When GaV$_2$O$_4$ in I4$_1$md, No. 109 is calculated with r2SCAN+U, the volume is 10.5 Å³/atom.
When Zr$_5$S$_9$Cl$_2$ in C2/m, No. 12 is calculated with r²SCAN, the volume is 25.1 Å³/atom.
We ran r2SCAN+U on RbFeO$_3$ in P6$_3$/mmc, No. 194 and found that its volume is 15.2 Å³/atom.
When potassamide (KNH$_2$) in P2$_1$/m, No. 11 is calculated with r²SCAN, the volume is 13.1 Å³/atom. Experiment gives it a volume of 13.86 Å³/atom (diffraction).